DFT results

compound, space group, system, method, remark, result, observed
AlTaTiC, "P-3m1, No. 164", (10-10) surface plane, r²SCAN, -, E_vac − EF 4.12 eV, -
V3BaO8, "P21/m, No. 11", (1 0 -1) surface plane, r²SCAN, -, H adsorption energy at an anion site -0.18 eV, -
Nb8AlPr7O32, "C2, No. 5", -, r²SCAN, -, heat of formation -3.30 eV/atom, -
Ta4SeS, P4mm, -, rev-vdW-DF2, -, total magnetic moment per atom 0.00 μB/atom, -
Hf3ScO, "Pm-3m, No. 221", (2 2 1) surface plane, r²SCAN, -, surface energy per unit area 1.75 J m⁻², -
Ti5Ir, Cmmm, -, r²SCAN, -, average volume per atom 16.2 A^3/atom, -
Mn2Co3Si, P-3m1, -, r²SCAN, -, density ρ 7.87 g/cm³; energy relative to competing phases 21 meV atom⁻¹; cohesive energy Ec 4.59 eV/atom; D(EF) 0.42 per eV per atom, -
ordered MgSnAs0.5P1.5, "C2, No. 5", -, "the study of doping limits (r2SCAN, against HSE06's band edges)", -, "n-type Fermi-level pinning position below the conduction band edge 0.059 eV; Fermi-level limit for hole doping, measured upward from the top of the valence band 0.58 eV", -
Mg2Ni3Si, R-3m, -, r2SCAN+rVV10, -, heat of formation -0.43 eV/atom, -
Rb3Au3Sb2, R-3m, -, r2SCAN+rVV10, -, total magnetic moment per atom 0.00 μB/atom, -
Ir14Ni, "P42/mnm, No. 136", "(1 1 1) surface plane, spin polarization neglected", r²SCAN, perhaps lowered by a distortion, surface energy per unit area 1.84 J m⁻², -
ordered Mg0.25Hg0.75Te, "P-43m, No. 215", -, r2SCAN+rVV10, -, density ρ 6.86 g/cm³; energy relative to competing phases 13 meV atom⁻¹; cohesive energy Ec 2.12 eV/atom, -
A15 SnMo3, -, -, r²SCAN, -, K0 231 GPa, -
Ti2Sc2Mg2O9, "P-3c1, No. 165", -, r2SCAN+U+rVV10, -, average volume per atom 10.7 A^3/atom, -
ordered MgFeZr0.5Ti0.5P3O12, "R3, No. 146", -, r2SCAN+U, -, total magnetic moment per atom 0.00 μB/atom, -
WPb2O5, "C2/m, No. 12", -, r2SCAN+rVV10, -, average volume per atom 17.0 A^3/atom, -
Tl2BaO2, R-3m, -, r2SCAN+rVV10, -, modulus of rigidity 15 GPa; modulus of elasticity 40 GPa, -
WSc2C2, "C2/c, No. 15", -, "a learned potential, quasi-harmonic to first order, on a structure that the potential relaxed and DFT didn't", -, "orientationally averaged coefficient of linear thermal expansion α at 300 K from a machine-learned interatomic potential 5.8 10⁻⁶/K; mean linear thermal expansion coefficient from 300 to 1000 K predicted by a machine-learning potential 7.0 10⁻⁶/K; Grüneisen γ (300 K, ML potential) 1.18; thermal pressure coefficient at 300 K from a machine-learning potential 2.71 MPa/K", -
ScRuP, P-62m, (11-21) surface, r²SCAN, -, surface energy per unit area 1.72 J m⁻², -
Ga2Mn3O8, "C2/m, No. 12", -, r2SCAN+U, -, total magnetic moment per atom 0.00 μB/atom, -
SnPt2, "I4/mmm, No. 139", -, r²SCAN, -, heat of formation -0.41 eV/atom, -
Ga9Co3Y2, "Cmcm, No. 63", -, r²SCAN, -, density ρ 7.56 g/cm³; energy relative to competing phases -5 meV atom⁻¹; cohesive energy Ec 3.88 eV/atom; D(EF) 0.35 per eV per atom, -
Li2Mn3I8, R-3m, -, r2SCAN+rVV10, -, heat of formation -0.98 eV/atom, -
Sn3Pt2Ca2, "Cmcm, No. 63", -, r2SCAN+rVV10, -, elongation of the crystal's equilibrium form 1.05; equilibrium morphology flatness 1.003; Wulff area fraction of the main facet family 20 %; Wulff-averaged surface energy 0.90 J m⁻²; formation energy of a 5 nm nanoparticle -0.566 eV/atom; Wulff crystal sphericity 0.95, -
chalcopyrite ZnSiSb2, -, -, HSE06+D3, -, average volume per atom 26.3 A^3/atom, -
Ti4NiSi, P4/mcc, "neutral Ni vacancy, Ni-rich", r²SCAN, -, defect formation energy 2.22 eV, -
Ca4LaO10B3, "Cm, No. 8", (0 1 0) surface plane, r²SCAN, -, surface energy per unit area 2.09 J m⁻², -
Ni3Cu3Li4Te2O16, "R32, No. 155", -, r²SCAN, -, average volume per atom 10.4 A^3/atom, -
ordered Ga0.125Al0.875N, "Cm, No. 8", substitutional Be on the Al site (Be_Al), "r2SCAN, against HSE06's band edges", -, "min(ET − EV, EC − ET) for the deepest defect level 1.20 eV; acceptor charge transition level referenced to the VBM 1.20 eV; classical capture barrier height in the configuration coordinate diagram 1.97 eV; E_peak of the acceptor emission 2.94 eV", -
MnFe6Si, Cmmm, -, r²SCAN, -, density ρ 7.47 g/cm³; energy relative to competing phases 84 meV atom⁻¹; cohesive energy Ec 4.54 eV/atom; D(EF) 0.53 per eV per atom, -
CrYB4, "Pbam, No. 55", -, GGA-PBEsol, -, average volume per atom 9.5 A^3/atom, volume 9.87 Å³/atom (diffraction)
Bi2CaS4, "R-3m, No. 166", (0001) surface plane, r2SCAN+rVV10, -, ionization potential 6.76 eV, -